1. hexagonal K3Bi (P63/mmc, hexagonal): HSE06@PBE calculated smallest valence-to-conduction band gap at the same k-point 0.608 eV
2. monoclinic ordered CaHf0.5Zr0.5P2 (P2/m, monoclinic): DFT (PBEsol) bulk modulus B 88 GPa
3. trigonal NaMgAgF6 (P312, trigonal): r2SCAN meta-GGA heat of formation -2.38 eV/atom
4. stannite Cu2MnSnS4, +1.5% (110) biaxial strain: HSE06 hybrid DFT magnetic moment per atom 0.62 μB/atom; vs expt.: unstrained Cu2MnSnS4 (I-42m): saturation moment per atom 0.5875 μB (in a saturating field, 1.4 K, vibrating-sample magnetometry)
5. tetragonal NbV2Au3 (P4/mmm, tetragonal): r2SCAN meta-GGA basal-plane ρ_e-ph at room temperature 21.26 micro-ohm cm, c-axis electron-phonon resistivity at room temperature 33.04 micro-ohm cm, λ 0.615, electronic mean free path ℓ at room temperature 4.232 nm
6. wurtzite BP: PET-OMAD-S (machine-learned potential) bulk modulus B 162 GPa; vs expt.: BP (zinc blende, F-43m): bulk modulus 173 GPa (elastic measurements)
7. tetragonal PdPt5Fe2 (I4/mmm, tetragonal): HSEsol (remark: not the ground state) calculated E_g 0.00 eV
8. orthorhombic ordered YCoSi0.5Ge0.5 (Imma, orthorhombic): DFT (PBEsol) mean density of states in a window of roughly ±0.4 eV centred on E_F 0.889 states/eV per atom, Voigt–Reuss–Hill shear modulus 59.14 GPa, polycrystalline Young's modulus (Hill) 149.1 GPa, highest phonon frequency at q = 0 for the cell used in the calculation 358.4 1/cm, E_mix (ref. YCoSi and YCoGe, both P4/nmm) 1.106 meV/atom, Poisson's ratio (Voigt–Reuss–Hill average) 0.260
9. monoclinic SrSc2Te4 (P2/m, monoclinic): GW (G0W0@r²SCAN) calculated E_g 1.45 eV
10. cubic VIrSb (F-43m, cubic), at 2.5 GPa: DFT (PBEsol) lowest zone-center optical phonon frequency (negative if imaginary) 204.6 1/cm
11. rhombohedral Ba3Lu4O9 (R-3, rhombohedral): rVV10 (remark: doubtful: it includes the strain energy of another functional's geometry) heat of formation -3.41 eV/atom
12. cubic AuPbBi (F-43m, cubic): HSE06 hybrid DFT (remark: without LO-TO splitting) highest phonon wavenumber at q = 0 (without LO–TO splitting) 82 1/cm
13. monoclinic SiSSe (C2/m, monoclinic), -3% (001) biaxial strain: rVV10 calculated E_g 1.74 eV
14. tetragonal TiVCo2Bi2 (P-4m2, tetragonal): r²SCAN+rVV10 (remark: doubtful) mean density of states in a window of roughly ±0.2 eV centred on E_F 0.394 states/eV per atom, spin polarization ratio near the Fermi energy 99.32 %, largest atomic spin magnetic moment 1.923 μB
15. tetragonal CuGa2S4 (I-4, tetragonal): HSE06 hybrid DFT heat of formation -0.55 eV/atom
16. PbSi4C5 (I-4): r2SCAN meta-GGA c13 120.3 GPa, c33 355.6 GPa, c44 210.0 GPa, Poisson's ratio (Voigt–Reuss–Hill average) 0.174, longitudinal sound speed in the polycrystalline material 8.747 km/s, S-wave velocity of the polycrystalline material 5.493 km/s
17. tetragonal MgCuZn2 (I-4m2, tetragonal): HSE06 hybrid DFT calculated E_g 0.00 eV
18. Mo2RhPt (Pmmm): HSE06 hybrid DFT lowest zone-center optical phonon frequency (negative if imaginary) 116.0 1/cm
19. orthorhombic ordered SrMgSi0.5Ge0.5 (Pmc21, orthorhombic): r2SCAN meta-GGA heat of formation -0.55 eV/atom
20. Ta2Nb2AsN3 (Pmm2), +0.8% biaxial strain in the (001) plane: DFT (PBEsol) elastic strain energy 2.726 meV/atom, mean in-plane normal stress in the tension-positive convention 4.504 GPa
21. trigonal AuSbAs (P3m1, trigonal): PET-OMAD-S (machine-learned potential) heat of formation 0.01 eV/atom
22. tetragonal Ti4N5 (I4/m, tetragonal): r²SCAN+SOC atomic volume 10.2 A^3/atom
23. orthorhombic ordered Ba0.5Sr0.25Ca0.25O2 (Immm, orthorhombic): r2SCAN meta-GGA density 4.902 g/cc, mean nearest-neighbor separation 1.860 Å, unit-cell parameter a 5.152 Å, b-axis length 6.755 Å, c-axis lattice parameter 10.32 Å, mean nearest-neighbour (NN) distance of strontium for a coordination number of 10 2.743 Å
24. monoclinic Al2SSe2 (Cc, monoclinic), +2% (010) biaxial strain: r2SCAN meta-GGA lowest zone-center optical phonon frequency (negative if imaginary) 72.40 1/cm, one-third of the trace of the high-frequency dielectric tensor 4.902, isotropically averaged refractive index n(λ → ∞) 2.214
25. monoclinic Cu4ZnAl (C2/m, monoclinic), +0.75% (100) biaxial strain: DFT-LDA mean density of states in a window of roughly ±0.2 eV centred on E_F 0.269 states/eV per atom
26. tetragonal Ba2V2Se2OF2 (I4/mmm, tetragonal), uniaxially strained by +1.5% along [100], zero transverse strain: HSE06 hybrid DFT (remark: not the ground state) largest atomic spin magnetic moment 2.410 μB, elastic strain energy 1.991 meV/atom, uniaxial stress (tension positive) 2.137 GPa
27. tetragonal LaCo2Ge2 (I4/mmm, tetragonal): rev-vdW-DF2 calculated E_g 0.00 eV
28. rhombohedral Cs2Na2HgAs2 (R-3m, rhombohedral): DFT-LDA heat of formation -0.48 eV/atom
29. orthorhombic ordered Si0.5Sn0.5 (Pnnm, orthorhombic): r2SCAN meta-GGA heat of formation 0.13 eV/atom
30. IrPdSi (F-43m): DFT (PBEsol) lowest zone-center optical phonon frequency (negative if imaginary) 209.7 1/cm, λ 0.165, electronic mean free path ℓ at room temperature 28.29 nm
31. orthorhombic Ti5Mo3 (Cmmm, orthorhombic): DFT (PBEsol) lowest zone-center optical phonon frequency (negative if imaginary) 107.9 1/cm, λ 0.961, electronic mean free path ℓ at room temperature 2.054 nm
32. ilmenite NiTiO3, uniaxial strain ∥ [0001]: -1%: r2SCAN meta-GGA (remark: not the ground state) largest atomic spin magnetic moment 1.654 μB, elastic strain energy 0.719 meV/atom, uniaxial stress (tension positive) -2.291 GPa; vs expt.: unstrained NiTiO3 (trigonal, R-3): ordered moment 2.2 μB (for Ni, 4.2 K)